formula, method, enthalpy of formation [eV atom⁻¹], measured
Pt2Er Laves phase, r2SCAN+D3, -1.2, "formation enthalpy = -323.3 kJ/mol, or -1.117 eV/atom (powder, direct synthesis calorimetry)"
1T-VSe2, revPBE, -0.7, -